1. copper cobalt fluoride Cu₂CoF₄ (No. 91): PBE+U E_form -1.63 eV per atom
2. vanadium iodide VI₂ (No. 164): LDA+U computed band gap 2.40 eV
3. AgIn₄ intermetallic (No. 187): LDA cell volume per atom 22.8 Å³/atom
4. hafnium zirconium titanium oxide HfZrTi₂O₈ (No. 44), +1.6% biaxial (001) strain at constant perpendicular cell length: GGA-PBEsol hole effective mass (harmonic mean over directions) 2.614 m0, energy relative to the unstrained structure 7.140 meV per atom, average in-plane normal stress (+ tensile, − compressive) 6.403 GPa
5. MnNi2Si (Fm-3m): SCAN mean density of states in a window of roughly ±0.2 eV centred on EF 0.512 states/eV per atom, mean Fermi speed 5.163 10⁵ m/s, near-EF spin polarization -23.93 %, largest local spin magnetic moment μ_spin 3.638 μB
6. lanthanum cadmium germanide La₂CdGe (No. 38): GGA-PBEsol mean density of states in a window of roughly ±0.2 eV centred on EF 1.115 states/eV per atom, mean Fermi speed 2.025 10⁵ m/s
7. PdS2 (Pa-3), on the lattice of PdSe2: GGA-PBE computed band gap 0.00 eV; vs experimental value: unstrained PdS2 (Pbca): band gap 0.7 eV
8. SnHgSeTe (Pm): GGA-PBEsol (remark: doubtful) mean density of states in a window of roughly ±0.2 eV centred on EF 0.398 states/eV per atom, mean Fermi speed 6.235 10⁵ m/s
9. ordered Sc₀.₅In₀.₅N (No. 166), +3% strain along the [0001] axis, no transverse cell relaxation: optB88-vdW hole effective mass (harmonic mean over directions) 0.444 m0
10. PbAl₂SiO₆ (No. 164): PBE+D3(BJ) a 3.006 Å, length of lattice vector c 14.77 Å, density ρ 5.536 g/cm^3, mean nearest-neighbour (NN) spacing 1.872 Å
11. vanadium zirconium ruthenium nitride VZrRuN₃ (No. 174): GGA-PBEsol cell volume per atom 10.4 Å³/atom
12. AgGa (Pm-3m): WC mean density of states in a window of roughly ±0.2 eV centred on EF 0.365 states/eV per atom
13. indium aluminum nitride InAl₅N₆ (No. 156), at 20 GPa: GW (G0W0 from PBE) computed lowest direct band-gap energy E_dir 2.919 eV
14. ilmenite-type MgSnO₃ (No. 148): GGA-PBE E_form -2.06 eV per atom
15. Mg₂GeSiO₆ (No. 146): GGA-PBE hole effective mass (harmonic mean over directions) 2.210 m0
16. W₃TiS₂Se₆ (No. 6): GFN1-xTB (tight binding) cell volume per atom 18.2 Å³/atom
17. Sc₂Au₂O₃Se₃ (No. 5), -0.5% uniaxial deformation along [100]: GGA-PBEsol a 12.03 Å, lattice parameter b 3.963 Å, length of lattice vector c 8.940 Å, density ρ 7.254 g/cm^3, mean nearest-neighbour (NN) spacing 2.130 Å, minimum distance from Sc to its nearest neighbors 1.943 Å
18. antifluorite Mg₂Pb: MACE-MPA-0 (machine-learned potential) lowest zone-center optical phonon frequency (negative if imaginary) 158.9 cm^-1
19. ordered Zn₀.₂₅Cd₀.₇₅O (No. 215), -1% (001) biaxial strain: HSE06+D3(BJ)-ATM computed band gap 1.19 eV; vs experimental value: unstrained Zn0.25Cd0.75O (alloy, Fm-3m): optical gap 2.8 eV
20. lead mercury sulfide PbHgS₂ (No. 166): SevenNet-l3i5 (machine-learned potential) C11 74.93 GPa, C12 73.12 GPa, C13 54.95 GPa, C33 93.06 GPa, C44 -0.53 GPa
21. Mn₂ReCSn (No. 123), -0.5% (001) biaxial strain: GGA-PBEsol strain along the (001) plane normal 0.199 %
22. Hg8S3Se3Te2 (P3m1): PET-OMat-S (machine-learned potential) (remark: without LO-TO splitting) highest Γ-point phonon frequency 237 cm^-1
23. MgY2H8, sheet: HSEsol computed lowest direct band-gap energy E_dir 3.895 eV
24. hafnium titanium nitride HfTiN (No. 65), -1% uniaxial deformation along [010]: PET-OMAD-S (machine-learned potential) cell volume per atom 13.5 Å³/atom
25. tantalum niobium tungsten germanide Ta₂Nb₂WGe₅ (No. 166): PW91 (remark: doubtful: it includes the strain energy of another functional's geometry) E_form 0.18 eV per atom
26. molybdenum chromium nitride Mo₃CrN₄ (No. 164): MACE-MPA-0 (machine-learned potential) lowest zone-center optical phonon frequency (negative if imaginary) 106.5 cm^-1
27. ordered NbS₀.₂₅Se₁.₇₅ (No. 156), -1% (0001) biaxial strain: GFN1-xTB (tight binding) cell volume per atom 17.0 Å³/atom
28. TaNbCN (No. 156): GGA-PBE a 3.267 Å, length of lattice vector c 5.898 Å, density ρ 9.134 g/cm^3, mean nearest-neighbour (NN) spacing 2.043 Å, minimum distance from C to its nearest neighbors 2.040 Å, largest C–ligand distance in the first coordination shell 2.091 Å
29. ordered W₀.₂₅Mo₀.₇₅N (No. 10), +1% uniaxial deformation along [010]: GGA-PBE cell volume per atom 10.1 Å³/atom
30. HfSSe (No. 156): r2SCAN+rVV10 compression modulus 37 GPa
31. platinum nickel silicide PtNi₇Si₈ (No. 8): GGA-PBE E_form -0.52 eV per atom
32. Na₂GeO₃ (No. 36), +1.5% (001) biaxial strain: GGA-PBE hole effective mass (harmonic mean over directions) 3.377 m0, energy relative to the unstrained structure 1.922 meV per atom, average in-plane normal stress (+ tensile, − compressive) 1.535 GPa